With r2SCAN, we obtain for TcIrAl2 [Fm-3m, #225] a mass per unit volume of 10.51 g/cm3, an energy above the lowest-energy combination of other phases of 81 meV per atom, a cohesive energy of 5.84 eV/atom and a DOS at the Fermi level of 0.80 per eV per atom.
Calculations on Cr2TiO6 [C2/c] with PBE yield a formation energy of -2.22 eV/atom.
Calculations on Cu2ZnO2 [I-42d, #122] with r2SCAN yield a magnetic moment per atom of 0.00 μ_B/atom.
Calculations on MgCr2O7 [P4_2/m, #84] with PBE yield a magnetic moment per atom of 0.00 μ_B/atom.
With r2SCAN, we obtain for WMo2Si6 [C222] a formation energy of -0.38 eV/atom.
Calculations on PrZn2 [P6/mmm, #191] with PBE yield a formation energy of -0.34 eV/atom.
With PBEsol, we obtain for SrCuF4 [I4/mcm, #140] a formation energy of -2.73 eV/atom.
With G0W0@r²SCAN, we obtain for Ti2Si3O10 [Fdd2, #43] a calculated smallest direct gap from G0W0 with spin-orbit coupling of 6.23 eV and a calculated G₀W₀+SOC gap difference E_g(direct) − E_g(fundamental) of 0.04 eV.
With HSE06, we obtain for RhSeI [F-43m, #216] a calculated E_gap of 1.78 eV.
Calculations on Ir2MnAl [Cmcm] with r²SCAN with spin-orbit coupling in second variation yield a r2SCAN orbital moment on the atom with the largest magnetic moment of 0.063 Bohr magnetons.
Calculations on NaPbNbTcO6 [P1, #1] with r²SCAN+rVV10 yield a site magnetic moment (max.) of 1.56 Bohr magnetons, a spontaneous magnetization of 0.00 T and a lowest energy among non-FM spin configurations, referenced to FM of -120 meV per magnetic atom.
Calculations on H2O [P42nm] (no spin) with r²SCAN+rVV10 yield a formation energy of -1.06 eV/atom. When H2O (ice, P63/mmc) is measured, the formation enthalpy is -292.72 kJ/mol (298 K).
Calculations on Ru2BeSi [Fm-3m, #225] with r2SCAN yield a calculated E_gap of 0.00 eV.
With r2SCAN, we obtain for UCo2Si2 [I4/mmm] a magnetic moment per atom of 0.07 μ_B/atom.
Calculations on EuPb2P2 [P6_3/mmc, #194] with r²SCAN+rVV10 yield a mass per unit volume of 6.90 g/cm3, an energy above the lowest-energy combination of other phases of -11 meV per atom, a cohesive energy of 3.77 eV/atom and a DOS at the Fermi level of 0.08 per eV per atom.
Calculations on tetragonal RbCrF3 perovskite [I4/mcm, #140] with r2SCAN yield a volume per atom of 15.2 Å^3/atom.
With r2SCAN, we obtain for NiVReO6 [P4_2nm, #102] a formation energy of -1.91 eV/atom.
With r2SCAN, we obtain for YNiP [P6_3/mmc, #194] a formation energy of -1.33 eV/atom.
Calculations on Fe2GeN3 [Imm2, #44] with r2SCAN yield a formation energy of -0.11 eV/atom.
With r2SCAN, we obtain for ScIn7 [Fm-3m, #225] a shear modulus of 7 GPa and a modulus of elasticity of 21 GPa.
Calculations on HfSbNS [P-1] with PBE yield a magnetic moment per atom of 0.00 μ_B/atom.
With PBE, we obtain for WCr2MnB4 [Imm2, #44] (non-spin-polarized) a volume per atom of 8.9 Å^3/atom.
With r²SCAN+D4, we obtain for PH3 [P2_13, #198] a mass per unit volume of 1.02 g/cm3 and an energy above the lowest-energy combination of other phases of -20 meV per atom. Measurements on PH3 (phase not stated) find a density of 0.896 g/cm³ (138 K, X-ray density, X-ray diffraction).
With r2SCAN, we obtain for Sc3Rh5In2 [R-3m] a magnetic moment per atom of 0.00 μ_B/atom.
Calculations on RbLi4Br5 [I-4, #82] with r2SCAN yield a volume per atom of 28.9 Å^3/atom.
With r²SCAN+rVV10, we obtain for SrAgPoF [P4/nmm, #129] a volume per atom of 23.4 Å^3/atom.
With PBE, we obtain for Tl2WO4 [C2/m] a formation energy of -1.66 eV/atom. As measured, Tl2WO4 (phase not stated) has a formation enthalpy of -1159 kJ/mol (298 K).
Calculations on KCuF4 [C2/m, #12] with r2SCAN yield a magnetic moment per atom of 0.33 μ_B/atom.
With r2SCAN, we obtain for NaGeB6P [Amm2, #38] a mass per unit volume of 2.82 g/cm3, an energy above the lowest-energy combination of other phases of 240 meV per atom, a cohesive energy of 5.11 eV/atom and a DOS at the Fermi level of 0.01 per eV per atom.
With r2SCAN, we obtain for LiBa3CoVO8 [P3m1, #156] a mass per unit volume of 5.13 g/cm3, an energy above the lowest-energy combination of other phases of 23 meV per atom and a cohesive energy of 5.43 eV/atom.
With r2SCAN, we obtain for Rh2O3(II)-type Al2O3 a volume per atom of 8.3 Å^3/atom. As measured, Al2O3 (R-3c) has a volume of 8.47 Å³/atom (diffraction).
Calculations on CrV2SbO8 [C2/m, #12] with HSE06 yield a calculated lowest direct bandgap of 2.40 eV and a mass per unit volume of 5.48 g/cm3.